Computed values

crystal, space group, case, theory, remark, result, observed
ZnSiCS, R3m, "sheet, 1L", PBE+D3(BJ), -, formation energy 0.33 eV per atom, -
YB₂C₂, P4/mbm, "(101) facet, 10.2-Å-thick slab", DFT-PBEsol, -, mean distance to the nearest neighbour 1.708 Å; distance between the film's outermost nuclei 9.274 Å; shortest distance between two atoms 1.500 Å, -
KLaPdO3, C2/m, "(100) surface, 13.0 Å film", DFT-PBE, -, ionization potential 2.89 eV, -
NiCo₂Si₆, Immm, "neutral Si on the Co site, periodic cell with 36 atoms", DFT-PBE, -, mean outward shift of the defect site's first shell of neighbours 0.129 Å; largest shift of a host atom 0.142 Å, -
AlB2-type VB2, P6/mmm, "(11-20) surface, 4.5 Å film", MS2, -, density of states within about 0.2 eV of the Fermi level 0.458 states/eV per atom, -
GeSiO₄, P2₁, "(001) facet, 14.3-Å-thick slab", PBE+D3, -, ionization potential 8.17 eV, -
Cu₅Ca, P6/mmm, "neutral Cu on the Ca site, 36-atom host supercell, Cu-rich regime", DFT-PBEsol, -, formation energy 1.23 eV, -
diamond cubic Si, Fd-3m, "(110) surface, 13.6 Å film, hydrogen-capped", hybrid DFT (HSE06), -, calculated band gap 1.58 eV, bulk Si (Fd-3m): band gap 1.11 eV (300 K)
Pb₂Zn₃SiCl₁₈, -, sheet, DFT (LDA), -, electron affinity 6.49 eV, -
SnMgAs₂, R3m, "(112̄0) facet, 4.3-Å-thick slab", MACE-MPA-0 (machine-learned potential), -, surface energy 0.42 J/m², -
molybdenum mononitride, I4/mmm, "(110) facet, 6.0-Å-thick slab", DFT-PBEsol, -, work function 3.71 eV, MoN (phase not stated): work function 5.33 eV (capacitor top electrode material)
Ge₂TeS, P4/mmm, -, DFT-PBE, -, highest zone-centre vibration of the computed cell 125.6 cm⁻¹, -
In₃As₂Sb, I4̄m2, "(100) facet, 6.6-Å-thick slab", DFT (r2SCAN), -, surface energy 0.54 J/m², -
ScZr3N, Cmcm, -, DFT-PBE, -, volume 19.4 Å³ per atom, -
MnWAs, P4/nmm, -, DFT-PBE, -, lowest optical phonon at the zone centre (negative if imaginary) 92.47 cm⁻¹, -
GaInSc₃N₅, Cm, "neutral native N interstitial, periodic cell with 30 atoms", DFT-PBEsol, -, net spin moment of the cell 1 μB; largest spin moment on one atom 0.258 μB, -
SnSi₂, C2/m, "neutral interstitial Cu atom, 36-atom host supercell, Sn-rich regime", DFT (r2SCAN), -, formation energy 1.53 eV, -
Co2Ni2AsP3, Pmm2, -, DFT (LDA), -, volume 12.0 Å³ per atom, -
In2CS, R3m, "(11-20) surface, 5.8 Å film", DFT (r2SCAN), -, ionization potential 4.85 eV, -
PbGe, F-43m, "(110) surface, 11.4 Å film", DFT (r2SCAN), doubtful: it includes the strain energy of another functional's geometry, surface energy 0.61 J/m², -
HgNa₆Sb, P6̄m2, "neutral interstitial O atom, 24-atom simulation cell, with respect to the elemental phases", DFT-PBE, doubtful: it includes the strain energy of another functional's geometry, formation energy -3.60 eV, -
WZrHf₂O₈, P4̄m2, -, DFT (LDA), -, volume 10.3 Å³ per atom, -
CSi₄, C2/m, "(110) facet, 4.8-Å-thick slab", DFT-PBE, -, surface energy 0.92 J/m², -
WTaGe₂Si₂, Cm, -, DFT (r2SCAN), -, density 10.63 g/cm³; mean distance to the nearest neighbour 2.664 Å; lattice constant a 8.781 Å; lattice constant b 3.290 Å; lattice constant c 12.83 Å; β of the conventional cell 107.3 °, -
NiCoGeSi, Pmn2₁, "(010) facet, 5.3-Å-thick slab", DFT-PBEsol, -, surface energy 2.33 J/m², -
alpha-copper indium diselenide, -, "(110) facet, 8.3-Å-thick slab", DFT (LDA), doubtful: it includes the strain energy of another functional's geometry, surface energy 0.50 J/m², -
L11 silver antimony telluride, -, -, revPBE+D3(BJ), -, density of states within about 0.2 eV of the Fermi level 0.253 states/eV per atom; mean Fermi velocity 7.100 10⁵ m/s, -
SmRbTe₂, R3̄m, -, DFT-PBEsol, -, net magnetic moment 1.25 μB per atom, -
Al₄Ir₂Ru₂Mo, P3m1, "neutral missing Al atom (next to 1 Ir, 3 Mo and 6 Ru), periodic cell with 36 atoms", DFT-PBEsol, -, density of states within about 0.4 eV of the Fermi level 0.624 states/eV per atom, -
rock-salt calcium telluride, -, "(110) facet, 4.5-Å-thick slab", PBE+D3(BJ), -, electron affinity 2.52 eV, CaTe (Fm-3m): electron affinity 3.53 eV (temperature dependence of conductivity and thermionic emission)
stishovite (SiO2), P42/mnm, "(110) surface, 9.0 Å film", HSE06@PBE, -, calculated band gap 5.51 eV, "bulk SiO2 (P42/mnm): optical gap 8.75 eV (single crystal, 290 K, optical absorption threshold)"
Nb₃TaAsP₃, Pmm2, "neutral missing Nb atom (next to 4 As and 2 P), 32-atom simulation cell, with respect to the elemental phases", DFT-PBEsol, -, formation energy 3.93 eV, -